formula & symmetry & theory & remark & enthalpy of formation [eV/atom] & lab value \\
\hline
rhombohedral GaAl$_6$N$_3$As$_4$ & R3m & HSE06 & doubtful: it includes the strain energy of another functional's geometry & -0.47 & - \\
cubic SrKP & F$\bar{4}$3m & LDA & - & -0.72 & - \\
orthorhombic Pb$_3$S$_2$Se & Cmcm & PBEsol & - & -0.43 & - \\
SnPb5SiO8 & Imm2 & r2SCAN & - & -1.63 & - \\
tetragonal NiMoTi$_2$ & P4/mmm & OFR2 & - & -0.27 & - \\
tetragonal Al$_2$GaAs$_2$Sb & I$\bar{4}$m2 & LDA & - & -0.28 & - \\
hexagonal Ga$_2$Pd$_4$ZrSc & P$\bar{6}$m2 & MACE-MPA-0 (machine-learned potential) & - & -0.80 & - \\
orthorhombic GaVTa & Imma & MACE-MPA-0 (machine-learned potential) & - & -0.22 & - \\
orthorhombic CuNi$_3$Ti$_4$ & Pmmm & optB88-vdW & doubtful: it includes the strain energy of another functional's geometry & -0.29 & - \\
rhombohedral Sr$_4$Te$_3$ & R$\bar{3}$m & r2SCAN-L & - & -1.62 & - \\
monoclinic AuScBaTe$_3$ & P2$_1$/m & PET-OMAD-S (machine-learned potential) & - & -1.12 & - \\
Ca2Si & Fm-3m & PET-OMat-S (machine-learned potential) & - & -0.44 & Ca2Si (Pnma): formation enthalpy -168 kJ/mol, or -0.5804 eV/atom (powder, 298 K, Knudsen effusion mass spectrometry and microbalance) \\
monoclinic BiAsTe$_3$ & Cm & r2SCAN+D3(BJ) & - & -0.09 & - \\
Sc2As & P4/nmm & optB86b-vdW & - & -1.03 & - \\
HfZr2Ru3 & P4/mmm & HSE06 & doubtful: it includes the strain energy of another functional's geometry & -0.93 & - \\
monoclinic In$_4$BAsP$_2$Sb$_2$ & Cm & PET-MAD-S 1.6+D3(BJ) (machine-learned potential) & - & -0.13 & - \\
orthorhombic PdK$_2$S$_2$ & Cmc2$_1$ & PBEsol & - & -0.94 & - \\
monoclinic SnLi$_2$GeSeS$_3$ & Cm & HSE06 & - & -0.82 & - \\
hexagonal InCu$_6$Mg & P$\bar{6}$m2 & r2SCAN+rVV10 & - & -0.03 & - \\
cubic Ir$_4$ScSr & F$\bar{4}$3m & HSE06 & - & -0.47 & - \\
orthorhombic V$_2$PbO$_6$ & C222 & MS2 & doubtful: it includes the strain energy of another functional's geometry & -2.14 & V2PbO6 (Pnma): formation enthalpy -1842 kJ/mol (room-temperature solution calorimetry) \\
triclinic Zn$_5$S$_3$TeSe & P1 & PBEsol & - & -0.69 & - \\
rhombohedral In$_2$PBi & R3m & PBEsol & - & 0.01 & - \\
orthorhombic ordered Si$_{0.4}$Ge$_{0.6}$ & Imma & r2SCAN & - & 0.01 & - \\
cubic LiAt & F$\bar{4}$3m & PBEsol & - & -1.15 & - \\
trigonal BiMgKBr$_6$ & P312 & HSE06 & - & -1.39 & - \\
tetragonal Ru$_2$WSi & P4/mmm & PET-OMAD-S (machine-learned potential) & - & -0.41 & - \\
orthorhombic NiP$_2$ & Pnnm & r2SCAN & - & -0.44 & NiP2 (C2/c): formation enthalpy -129.3 kJ/mol (298 K, relative to white phosphorus) \\
rhombohedral NaYOS & R$\bar{3}$m & HSE06 & - & -2.45 & - \\
rhombohedral AuLaSi$_2$ & R$\bar{3}$m & PET-OMAD-S (machine-learned potential) & doubtful: it relaxed to a cell whose proportions differ from the given one's by over 8% & -0.58 & - \\
hexagonal Al$_2$Cu$_4$HfSr & P$\bar{6}$m2 & r2SCAN+SOC & - & -0.24 & - \\
rhombohedral Al$_2$Ga$_3$N$_3$P$_2$ & R3m & PBEsol & - & -0.47 & - \\